DFT results

Within PBEsol, SrCa3Te2S2 (space group Cmmm) (+1.5% biaxial strain in the (001) plane) (remark: without LO-TO splitting) is found to have a highest phonon wavenumber at q = 0 (without LO–TO splitting) of 258 cm^-1. SrYLiSe3 (space group #63) was studied in HSE06 (remark: without LO-TO splitting), where its highest phonon wavenumber at q = 0 (without LO–TO splitting) equals 411 cm^-1. Within r²SCAN, Zn6S5Se (space group #160) (remark: without LO-TO splitting) is found to have a highest phonon wavenumber at q = 0 (without LO–TO splitting) of 339 cm^-1. Within PBEsol, Ti2AuC MAX phase (remark: without LO-TO splitting) is found to have a highest phonon wavenumber at q = 0 (without LO–TO splitting) of 636 cm^-1. CsZnCuSe2 (space group #67) was studied in PBEsol (remark: without LO-TO splitting), where its highest phonon wavenumber at q = 0 (without LO–TO splitting) equals 312 cm^-1. Na2TlPO4 (space group #121) was studied in HSE06 (remark: without LO-TO splitting), where its highest phonon wavenumber at q = 0 (without LO–TO splitting) equals 996 cm^-1. Cd5Sn3Se8 (space group R-3m) was studied in PBEsol (remark: without LO-TO splitting), where its highest phonon wavenumber at q = 0 (without LO–TO splitting) equals 154 cm^-1. magnesium telluride (space group #216) (under biaxial strain of +0.8% in the (001) plane) was studied in PBEsol (remark: without LO-TO splitting), where its highest phonon wavenumber at q = 0 (without LO–TO splitting) equals 239 cm^-1. As measured, unstrained MgTe (phase not stated) has a zone-centre TO phonon of 235 cm⁻¹ (300 K, Raman spectroscopy). Within PBEsol, LiAuCl2 (space group #122) (remark: without LO-TO splitting) is found to have a highest phonon wavenumber at q = 0 (without LO–TO splitting) of 353 cm^-1. Rb2AuI (space group Fm-3m) was studied in PBEsol (remark: without LO-TO splitting), where its highest phonon wavenumber at q = 0 (without LO–TO splitting) equals 75 cm^-1. CuPt4 (space group I4/m) (+0.8% biaxial strain in the (001) plane) was studied in HSE06 (remark: without LO-TO splitting), where its highest phonon wavenumber at q = 0 (without LO–TO splitting) equals 185 cm^-1. Within Stillinger-Weber (force field), Cd2HgSSe2 (space group #156) (remark: without LO-TO splitting) is found to have a highest phonon wavenumber at q = 0 (without LO–TO splitting) of 354 cm^-1. ordered Sr0.5Ba0.5Br (space group #166) (using the SrCaBr2 cell parameters) was studied in LDA (remark: without LO-TO splitting), where its highest phonon wavenumber at q = 0 (without LO–TO splitting) equals 211 cm^-1. CaInO2I (space group #12) was studied in PBEsol (remark: without LO-TO splitting), where its highest phonon wavenumber at q = 0 (without LO–TO splitting) equals 540 cm^-1. copper monosulfide (space group #59) was studied in r2SCAN+D3(BJ) (remark: without LO-TO splitting), where its highest phonon wavenumber at q = 0 (without LO–TO splitting) equals 302 cm^-1. As measured, CuS (hexagonal, P63/mmc) has a highest zone-centre phonon of 474 cm⁻¹ (film, Raman spectroscopy). Within PBEsol, GaAl4P3As2 (space group #160) (remark: without LO-TO splitting) is found to have a highest phonon wavenumber at q = 0 (without LO–TO splitting) of 451 cm^-1.